PET-OMAD-S (machine-learned potential) gives PdPtAgZn (I4/mmm, No. 139) a lowest zone-centre optic mode frequency (negative when imaginary) of 87.11 cm-1. PBEsol gives ordered Ta0.5Nb0.5N (Imm2, No. 44) (+2.4% (001) biaxial strain) a D(E) averaged from about 0.2 eV below to about 0.2 eV above EF of 0.057 states/eV per atom, a strain energy Es of 28.04 meV per atom and an avg. in-plane stress (+ = tension) of 17.29 GPa. MS1 predicts that Rb2AgNiF6 (Fm-3m, No. 225) has a D(E) averaged from about 0.2 eV below to about 0.2 eV above EF of 0.155 states/eV per atom, a spin polarisation in the vicinity of the Fermi level of 100 % and a max. atomic spin moment ms of 1.393 Bohr magnetons. LDA predicts that MgZnO2 (I41/amd) has a theoretical Eg of 2.01 eV. In the lab, MgZnO2 (alloy, P63mc) shows a band gap of 4.5 eV (film). PBEsol gives AgH2OCl (Pmma, No. 51) a mean atomic volume of 13.2 Å³ per atom. MS-PBEl gives Ni4RhAl5 (P4/mmm, No. 123) (remark: doubtful: it includes the strain energy of another functional's geometry) a formation energy per atom of -0.79 eV/atom. HSE06+D3 predicts that C16H24I4CuN2 (C2, No. 5) (remark: doubtful) has a directional harmonic mean hole mass ⟨1/mh*⟩⁻¹ of 4.445 m0. PET-OMAD-S+D3(BJ) (machine-learned potential) gives CsHBr2 (I4/mcm, No. 140) (+1.5% [110]/[001] shear strain) a strain energy Es of 0.130 meV per atom and a shearing stress of 0.088 GPa. HLE17 predicts that ZnTe (P6422) (-3.6% biaxial strain in the (11-20) plane) has a theoretical Eg of 0.80 eV. Measurements on unstrained ZnTe (F-43m) find a band gap of 2.28 eV (298 K). r2SCAN predicts that Sc3RuCoGa4 (P-6, No. 174) has a formation energy per atom of -0.63 eV/atom. r2SCAN gives Sc2Ir3PdSi4 (P-4m2, No. 115) (in the unit cell of La2Ir3PdSi4) a C33 of 169.8 GPa, a C44 of 27.87 GPa, a Poisson's ratio (Voigt–Reuss–Hill average) of 0.374, a polycrystalline longitudinal sound velocity of 4.045 km/s, a polycrystalline shear wave velocity of 1.816 km/s and a Debye temperature (elastic) of 233.5 K. r2SCAN predicts that Ba4Ta2O9 (P6_3/m, No. 176) (+1.2% [1-100] uniaxial strain) has a ⟨ε⊥⟩ of -0.444 %. HSE06 predicts that TaNbW2Se6Te2 (P3m1, No. 156) has a theoretical Eg of 0.00 eV. rev-vdW-DF2 predicts that γ-GaSe (R3m, No. 160) (+1.5% [11-20] uniaxial strain) has a directional harmonic mean hole mass ⟨1/mh*⟩⁻¹ of 0.163 m0, a strain energy Es of 1.293 meV per atom and a uniaxial tensile stress (negative in compression) of 1.163 GPa. Experimentally, GaSe (phase not stated) has a hole mass of 0.5 m_e (density-of-states, approximate value, p-type, Hall constant). SevenNet-l3i5 (machine-learned potential) gives Lu4NO3 (Pm-3m, No. 221) (remark: without LO-TO splitting) an ω_max(Γ) of 405 cm-1. MACE-MPA-0 (machine-learned potential) predicts that SnCd2S2Se (I4mm, No. 107) has a lowest zone-centre optic mode frequency (negative when imaginary) of 33.99 cm-1. PBEsol gives In2Cu2BiSb (P-4m2, No. 115) (under 1 GPa) (remark: doubtful: the k-mesh, or the interpolation on it, may be too coarse) a D(E) averaged from about 0.2 eV below to about 0.2 eV above EF of 0.500 states/eV per atom. EAM (force field) predicts that CoPt3Pd4 (C2/m) has a lowest zone-centre optic mode frequency (negative when imaginary) of 58.14 cm-1. HSE06+D3(BJ) gives HfZr2TiTe8 (P2/m) a theoretical Eg of 0.00 eV. WC gives Ga4N2AsSb (P3m1) (remark: doubtful: it includes the strain energy of another functional's geometry) a formation energy per atom of -0.07 eV/atom. PBEsol+DMFT predicts that Fe2CoAl2Ga2 (Fmmm) has a theoretical Eg of 0.00 eV. LDA predicts that Ba2Bi2O5 (Ima2, No. 46) has a theoretical smallest valence-to-conduction band gap at the same k-point of 1.679 eV. r²SCAN-L gives Ge3Se2S (Amm2, No. 38) (-1.6% (001) biaxial strain) a D(E) averaged from about 0.2 eV below to about 0.2 eV above EF of 0.074 states/eV per atom. r²SCAN+D3(BJ) gives MgAl2SnO6 (P-3m1, No. 164) (under 1.5 GPa) a median optical transition energy of 10.79 eV. r2SCAN predicts that ordered In0.375Ga0.625As (R3m, No. 160) has a mean atomic volume of 24.9 Å³ per atom. BLYP predicts that Cu5Co7 (P3m1, No. 156) (remark: doubtful: it includes the strain energy of another functional's geometry) has a formation energy per atom of 0.12 eV/atom. MACE-MPA-0 (machine-learned potential) predicts that Sr2Zr3O8 (C2/m, No. 12) has a mean atomic volume of 15.9 Å³ per atom. r2SCAN predicts that Ba2SrCaP2O (Cmcm, No. 63) has an effective mass of electrons of 0.27 m0. CHGNet 0.3.0+D3(BJ) (machine-learned potential) predicts that BaCuSb (P63/mmc) (+0.5% biaxial strain in the (10-10) plane) has a mean atomic volume of 28.1 Å³ per atom. PBEsol gives ZrGeO4 (P4/nbm, No. 125) (+1% (001) biaxial strain) an effective mass of electrons of 1.07 m0. PET-OMAD-S (machine-learned potential) predicts that scheelite-type NaO4I ((001) biaxial strain, ε∥ = +1%, ε⊥ = 0) has a strain energy Es of 0.600 meV per atom and an avg. in-plane stress (+ = tension) of 0.640 GPa. PBEsol predicts that NbAuIn (P6_3/mmc, No. 194) has a mean atomic volume of 18.3 Å³ per atom.